First-principles data

RuPtO$_4$ (Cmmm), (100) surface, 9.7 Å film by PBE => workfunction 6.24 eV
TiMoSi$_2$, (100) surface slab, about 8 Å thick (on the ordered crystal's own axes), with Ta for the outermost Ti by rev-vdW-DF2 => workfunction 4.73 eV
L10 iron platinum, (101) surface, 13.1 Å film by PBE => workfunction 4.92 eV
Nb$_2$WMo$_2$ (R-3m), (0001) surface, 9.2 Å film by LDA => workfunction 3.78 eV
fcc cobalt metal, (110) surface, 6.2 Å film by r²SCAN => workfunction 4.60 eV [experimental value: Co (fcc, Fm-3m): work function 5 eV]
TaTiSi$_2$, (100) surface slab, about 10 Å thick (on the ordered crystal's own axes), with W for the outermost Ti by PBE+rVV10L => workfunction 4.38 eV
B2 cobalt monosilicide, (110) surface, 11.7 Å film by PBEsol => workfunction 4.92 eV [experimental value: CoSi (P213): work function 4.87 eV (polycrystal)]
nickel, (0001) surface slab, about 12 Å thick, with Au for the outermost Ni by PBEsol => workfunction 5.10 eV
L12 ScIn$_3$ (Pm-3m), (111) surface, 10.3 Å film by PBEsol => workfunction 4.16 eV
TaNb$_2$N$_3$, (10-10) surface slab, about 7 Å thick ({11-20} on the underlying hexagonal axes), with P for the outermost N by PBE => workfunction 4.21 eV
Ta$_2$WN$_3$ (P-62m), (10-10) surface, 8.9 Å film by PBE => workfunction 4.69 eV
aluminium antimonide, (110) surface, 6.5 Å film by PBEsol => workfunction 4.98 eV [experimental value: work function 4.86 eV (single crystal, (110) face, 300 K)]
CoNiCu (I4mm), (110) surface, 7.0 Å film by PBEsol => workfunction 4.84 eV
NiAs-type chromium monoselenide (P6$_3$/mmc), (10-10) surface, 6.5 Å film by BLYP (remark: not the ground state) => workfunction 4.23 eV
1T-titanium(IV) telluride (P-3m1), freestanding sheet, 2 layers by vdW-DF-C09 => workfunction 4.96 eV [experimental value: TiTe2 (1T-CdI2 type, P-3m1): work function 5.5 eV ((001) face, very-low-energy electron diffraction)]
TaAsP (C2/m), (010) surface, 10.0 Å film by r2SCAN+rVV10 => workfunction 4.77 eV